{"compound": "C2F3N", "space_group": "Cmc2_1", "system": "under 3 GPa pressure", "method": "GW (G0W0@HSE06)", "calculated E_g (direct) [eV]": 12.37}
{"compound": "SnO2", "space_group": "P6_222", "method": "evGW0@r²SCAN", "calculated E_g (direct) [eV]": 4.932, "experiment": "SnO2 (rutile, P42/mnm): band gap 3.5 eV"}
{"compound": "InBrF", "space_group": "C2/m", "method": "evGW0@PBEsol", "calculated E_g (direct) [eV]": 3.761}
{"compound": "In2Al4AsPSb4", "space_group": "Cm", "system": "+3.38% [001]/[010] shear strain", "method": "r²SCAN0", "calculated E_g (direct) [eV]": 1.013}
{"compound": "Pb2Cu2ZnO2S2", "space_group": "I4/mmm", "method": "r²SCAN0", "calculated E_g (direct) [eV]": 2.634}
{"compound": "Lu2ScNbO7", "space_group": "Cm", "system": "with the lattice vectors of Lu2AlNbO7", "method": "SCAN", "calculated E_g (direct) [eV]": 4.488}
{"compound": "Na2Se5", "space_group": "C2/m", "method": "HSE03", "calculated E_g (direct) [eV]": 1.403, "median photon energy of the optical transitions [eV]": 3.201}
{"compound": "COSe", "space_group": "R3m", "method": "QSGW", "calculated E_g (direct) [eV]": 8.303}
{"compound": "Au2InAlSSe3", "space_group": "P1", "method": "PBE0", "calculated E_g (direct) [eV]": 3.403, "median photon energy of the optical transitions [eV]": 6.636}
{"compound": "CoSCl", "space_group": "C2/m", "method": "HSE06", "calculated E_g (direct) [eV]": 2.543}
{"compound": "SnGa4S7", "space_group": "Pc", "method": "HSE06", "calculated E_g (direct) [eV]": 3.498, "experiment": "band gap 3.1 eV (monoclinic)"}
{"compound": "CF5NS2", "space_group": "P-1", "method": "sX-LDA", "calculated E_g (direct) [eV]": 4.464}
{"compound": "Al5P2As3", "space_group": "I-4m2", "method": "r2SCAN", "calculated E_g (direct) [eV]": 1.884}
{"compound": "AgBC4N4", "space_group": "P-43m", "system": "-1.6% uniaxial strain along [001]", "method": "DD-r²SCANH", "calculated E_g (direct) [eV]": 8.582}
{"compound": "CH2Br2", "space_group": "C2/c", "method": "HSE06+D3", "calculated E_g (direct) [eV]": 5.700}
{"compound": "Mn2InTaO6", "space_group": "R3", "method": "HSE06", "calculated E_g (direct) [eV]": 3.774}
{"compound": "C10H8Br2F2Sb2Pt", "space_group": "P-1", "system": "(100) biaxial strain, ε = +2%", "method": "HSE06+D3", "calculated E_g (direct) [eV]": 0.957, "E_strained − E_unstrained [meV per atom]": 0.393, "mean biaxial stress (tension positive) [GPa]": 0.349}
{"compound": "C6H14F2N2O10Sn2", "space_group": "P-1", "system": "under 1 GPa pressure", "method": "rev-vdW-DF2", "calculated E_g (direct) [eV]": 2.770}
{"compound": "Mg2Cd3SSe4", "space_group": "Imm2", "method": "HSE06", "calculated E_g (direct) [eV]": 2.387}
{"compound": "Ca2ZnNSb", "space_group": "P2_1/m", "system": "(100) biaxial strain, ε = -0.5%", "method": "SCAN0", "calculated E_g (direct) [eV]": 2.202}
{"compound": "In4SiO8", "space_group": "C2/m", "system": "under 12 GPa pressure", "method": "PBEsol", "calculated E_g (direct) [eV]": 1.501}
{"compound": "XeF4", "space_group": "I4/m", "system": "under 8 GPa pressure", "method": "HSE06+D3", "calculated E_g (direct) [eV]": 4.895}
{"compound": "MgHgZn2Te2Se2", "space_group": "P1", "method": "DD-RSH-CAM", "calculated E_g (direct) [eV]": 2.014}
{"compound": "CdGa4As4Se", "space_group": "R3m", "method": "SG4", "calculated E_g (direct) [eV]": 0.233}
{"compound": "C8H9NS", "space_group": "P-1", "method": "GW (G0W0@r²SCAN)", "calculated E_g (direct) [eV]": 4.530}
{"compound": "Mg2SnO4", "space_group": "C2/m", "system": "+0.75% uniaxial strain parallel to [100]", "method": "RS-DDH", "calculated E_g (direct) [eV]": 5.447}
{"compound": "stolzite (PbWO4)", "method": "HSEsol", "calculated E_g (direct) [eV]": 4.553, "experiment": "optical gap 3.8 eV (Urbach fit of room-temperature absorption edge)"}
{"compound": "TiS2O6", "space_group": "P-3m1", "method": "DD-RSH-CAM", "calculated E_g (direct) [eV]": 4.465, "median photon energy of the optical transitions [eV]": 7.787}
{"compound": "InAl3Sb3As", "space_group": "P3m1", "method": "HSE06", "calculated E_g (direct) [eV]": 0.379}
{"compound": "HfSn4Se10", "space_group": "P-3m1", "system": "-1.5% uniaxial strain parallel to [1-100]", "method": "HSE06+D3", "calculated E_g (direct) [eV]": 1.681, "E_strained − E_unstrained [meV per atom]": 1.569, "uniaxial tensile stress (negative in compression) [GPa]": -1.617}
{"compound": "C14H24Ge2", "space_group": "C2/m", "method": "M05-2X", "calculated E_g (direct) [eV]": 8.534}
{"compound": "Sb4S3Se3", "system": "nanosheet, in-plane strain: +4%, biaxial", "method": "SCAN", "calculated E_g (direct) [eV]": 1.193}